Calculated properties

CdSe in Fm-3m
functional: GGA-PBEsol
polycrystalline longitudinal sound velocity: 3.981 km/s
polycrystalline shear wave velocity: 2.064 km/s
Debye temperature derived from elastic moduli: 244.1 K
lab value: CdSe (P63mc): longitudinal speed of sound 3.63 km/s, transverse speed of sound 1.59 km/s, Debye temperature 182 K

ordered GaP0.75Sb0.25 in P-43m
functional: GGA-PBEsol
remark: without LO-TO splitting
highest-frequency Γ mode without LO–TO splitting: 336 cm-1

sodium hexafluorohafnate(IV) in P-62m
functional: GGA-PBEsol
minimum optical phonon frequency ω_min at the Γ point (imaginary modes negative): 56.57 cm-1
mean electronic dielectric constant ε∞: 2.381
zero-frequency electronic refractive index (directional average): 1.543
birefringence n∥ − n⊥ relative to the optic axis: 0.053

TaZr3 in Pmm2
functional: r²SCAN
mean atomic volume: 21.8 Å3/atom

RbLi2SeCl in I4mm
functional: GGA-PBEsol
remark: without LO-TO splitting
highest-frequency Γ mode without LO–TO splitting: 414 cm-1

CoBiS in Pmn2_1, +1.5% biaxial strain in the (010) plane
functional: r2SCAN-L
electronic density of states near the Fermi level (within about 0.2 eV): 0.319 states/eV per atom
energy relative to the unstrained structure: 3.880 meV per atom
average of the two in-plane principal stresses (tension taken as positive): 2.505 GPa

CaMnSe2O8 in C2/m
functional: GGA-PBEsol
net magnetization: 0.42 μ_B/atom

Mg3ZnO4 in I-42m
functional: SevenNet-0 (machine-learned potential)
mean atomic volume: 12.3 Å3/atom

Zr3NbV4Ge4 in I4mm
functional: r2SCAN+D3(BJ)-ATM
formation energy per atom: -0.71 eV per atom

TiPdAu in I4mm, -1% biaxial strain in the (110) plane
functional: r²SCAN
relative change in the (110) interplanar spacing: 0.661 %

NaInS2 in P-3m1
functional: PET-MAD-S 1.6 (machine-learned potential)
remark: without LO-TO splitting
highest-frequency Γ mode without LO–TO splitting: 287 cm-1
lab value: NaInS2 (rhombohedral layered, R-3m): highest zone-centre phonon 293 cm⁻¹ (film, 300 K, Raman)

TiCu2Ga in P4/mmm
functional: GGA-PBEsol
formation energy per atom: -0.18 eV per atom

TiWCoCu in Pmmm
functional: GGA-PBEsol
polycrystalline shear wave velocity: 2.642 km/s
Debye temperature derived from elastic moduli: 376.1 K

Zr2AlIn in Pmmm
functional: PET-OMAD-S (machine-learned potential)
formation energy per atom: -0.42 eV per atom

ZnPbAs2 in I-42d
functional: r²SCAN
remark: without LO-TO splitting
highest-frequency Γ mode without LO–TO splitting: 233 cm-1

ordered MgSe0.125S0.125Te0.75 in Pm, +1% uniaxial strain along [010]
functional: HSE06
maximum first-shell bond length around selenium: 2.591 Å
⟨ε⊥⟩: -0.344 %

Ge2HfO4 in P4_2/mbc
functional: N12
average electron effective mass: 0.67 mₑ

Ti2IrPtGe2 in P-4m2
functional: HSE06
remark: doubtful: it includes the strain energy of another functional's geometry
TiPtGe–TiIrGe mixing energy (F-43m endmembers as reference): -4.112 meV per atom

α-quartz GeO2 in P3121
functional: HSE06
mean atomic volume: 14.1 Å3/atom
lab value: volume 13.54 Å³/atom (298 K, diffraction)

Sn3Ge2Si in Imm2
functional: GFN1-xTB (tight binding)
Debye temperature derived from elastic moduli: 240.4 K

iridium in R-3m
functional: PET-OMAD-S (machine-learned potential)
mean atomic volume: 14.0 Å3/atom
lab value: Ir (Fm-3m): volume 14.15 Å³/atom (diffraction)

potassium hexafluoroarsenate(V) in R-3, +1.5% uniaxial strain along [0001]
functional: r²SCAN
energy relative to the unstrained structure: 0.352 meV per atom
σ (uniaxial, tension positive): 0.539 GPa

PbNb2GaSb2 in P-4m2
functional: PET-OMat-S (machine-learned potential)
remark: without LO-TO splitting
highest-frequency Γ mode without LO–TO splitting: 206 cm-1

Ba2Cu2CoO2S2 in I4/mmm, at 12 GPa
functional: GGA-PBEsol
unit cell dimension a: 3.747 Å
cell parameter along the c axis: 18.81 Å
mass per unit volume: 7.001 g/cm3
mean nearest-neighbour (NN) spacing: 2.236 Å
min. O–1NN distance: 1.874 Å
maximum first-shell bond length around oxygen: 1.874 Å
lab value: Ba2Cu2CoO2S2 (I4/mmm) at ambient pressure: a = 4.064, c = 18.887 Å (298 K, time-of-flight neutron powder diffraction)